DFT results

Task: estimate the PET-OMat-S (machine-learned potential) result for TaCoNiAl (P4mm).
Answer: min. optical phonon freq. at Γ (imag. as negative) 134.4 cm⁻¹

Q: What does GGA-PBEsol give for Pb₂ZrTiO₆ (Pmm2) (+1.5% uniaxial strain along [100])?
A: The volume per atom is 14 Å³ per atom.

Task: estimate the PET-MAD-S 1.6 (machine-learned potential) result for ZrW₃O₈ (P1).
Answer: min. optical phonon freq. at Γ (imag. as negative) 130.6 cm⁻¹

Q: What does GGA-PBEsol give for KCuMnN₂ (P4̄m2)?
A: The computed VBM–CBM gap is 0.0 eV.

Task: estimate the PBE+U result for GdRhAg₁₂ (Fm3̄c).
Answer: ΔE_f 0.0 eV/atom

Task: estimate the CHGNet 0.3.0+D3(BJ) (machine-learned potential) result for tetragonal LaOCl (P4/nmm) (+3% biaxial strain in the (001) plane, other dimensions held).
Answer: strain energy 15.26 meV atom⁻¹ and avg. in-plane stress (+ = tension) 3.900 GPa

Task: estimate the GGA-PBE result for C40 TaSi₂ (P6₄22).
Answer: volume per atom 15 Å³ per atom
In experiments on it, the volume is 14.47 Å³/atom (diffraction).

Task: estimate the HSEsol result for a 2D slab of SnSSe (on the lattice of WSSe) (remark: doubtful: this k-mesh is coarse for a metal).
Answer: electron work function 5.6 eV

Task: estimate the LDA result for MgZnTe2 (P3m1).
Answer: CBM effective mass 0.12 m0

Task: estimate the r²SCAN result for cementite (Fe₃C).
Answer: net magnetization 1.7 μB per atom
Measurements on it find a saturation moment per atom of 1.2 μB (cementite, 291 K, average per Fe atom at 18 C).

Task: estimate the PET-OMAD-S (machine-learned potential) result for rhombohedral CsGeBr₃.
Answer: volume per atom 34 Å³ per atom

Task: estimate the PW91 result for C15b MgCu₄Sn (remark: doubtful).
Answer: DOS near E_F (about ±0.2 eV) 0.148 states/eV per atom

Q: What does PW91 give for SnSiO4 (Cmmm) (-1.5% biaxial strain in the (010) plane)?
A: The computed direct gap E_g,dir is 1.680 eV.

Task: estimate the GGA-PBE result for wurtzite CuI (P63mc) (+1.6% uniaxial strain along [0001]).
Answer: computed direct gap E_g,dir 1.112 eV
In the lab, unstrained CuI (sphalerite, F-43m) shows a band gap of 2.95 eV (298 K, direct).

Task: estimate the GGA-PBE result for SrCoSeO2 (P4/mmm) (on the lattice of SrCoSO2) (remark: doubtful: the average over energy may be far from the value at the Fermi level itself, and can even change the other way).
Answer: DOS near E_F (about ±0.4 eV) 0.758 states/eV per atom

Q: What does GGA-PBE give for SnCSiO₆ (P2)?
A: The volume per atom is 13 Å³ per atom.

Task: estimate the PET-OMAD-S (machine-learned potential) result for CaCdZn (Ima2) (-1.5% biaxial strain in the (001) plane).
Answer: strain energy 3.225 meV atom⁻¹ and avg. in-plane stress (+ = tension) -1.475 GPa

Q: What does PET-OMat-S (machine-learned potential) give for TaW5N6 (Cm)?
A: The ΔE_f is -0.4 eV/atom.

Task: estimate the WC result for Mn₆RuPd (P6̄m2).
Answer: DOS near E_F (about ±0.2 eV) 1.085 states/eV per atom

Task: estimate the LAK result for ordered Ga₀.₈In₀.₂As (R3m).
Answer: CBM effective mass 0.04 m0

Task: estimate the GGA-PBEsol result for HfTa2C3 (P-3m1).
Answer: volume per atom 11 Å³ per atom

Q: What does GGA-PBEsol give for ordered PtIn₁.₅Al₀.₅ (Cmmm) (-3% biaxial strain in the (001) plane) (remark: doubtful)?
A: The strain energy is 19.40 meV atom⁻¹.

Task: estimate the PET-OMAD-S (machine-learned potential) result for HfNb3C4 (P-43m).
Answer: min. optical phonon freq. at Γ (imag. as negative) 127.1 cm⁻¹

Task: estimate the GGA-PBEsol result for AgSbOS (P3m1).
Answer: ΔE_f -0.2 eV/atom

Q: What does PET-OMat-S (machine-learned potential) give for CuMg (Pm3̄m) (+0.75% shear strain between [001] and [110])?
A: The strain energy is 0.162 meV atom⁻¹ and the shearing stress is 0.445 GPa.

Q: What does WC give for Li₂NbOsS₆ (R3̄) (remark: doubtful: it includes the strain energy of another functional's geometry)?
A: The ΔE_f is -0.7 eV/atom.

Task: estimate the GGA-PBEsol result for alpha-GeTe (R3m) (remark: without LO-TO splitting).
Answer: highest phonon wavenumber at q = 0 (without LO–TO splitting) 122 cm⁻¹
Experimentally, it has a highest zone-centre phonon of 140 cm⁻¹ (rhombohedral, A1 mode, Raman).

Q: What does GFN1-xTB (tight binding) give for Ga3AlN4 (P3m1) (+1.6% uniaxial strain along [0001])?
A: The strain energy is 1.774 meV atom⁻¹ and the σ (uniaxial, tension positive) is 2.739 GPa.

Task: estimate the r²SCAN result for MgTiS₃ (Cm).
Answer: volume per atom 20 Å³ per atom

Task: estimate the GGA-PBEsol result for TiRuTe (F4̄3m).
Answer: volume per atom 19 Å³ per atom

Task: estimate the GGA-PBEsol result for Gd₂GaAlO₆ (R3).
Answer: crystallographic density D_x 7.126 g/cm^3, nearest-neighbor distance averaged over all atoms 2.001 angstrom, lattice constant a 5.313 angstrom, c lattice constant 14.51 angstrom and average distance from the Gd site to its 6 nearest neighbors 2.314 angstrom

Task: estimate the rSCAN result for YHg (Pm3̄m) (+2% biaxial strain in the (001) plane).
Answer: volume per atom 26 Å³ per atom
In experiments on unstrained YHg (Pm-3m), the volume is 24.96 Å³/atom (diffraction).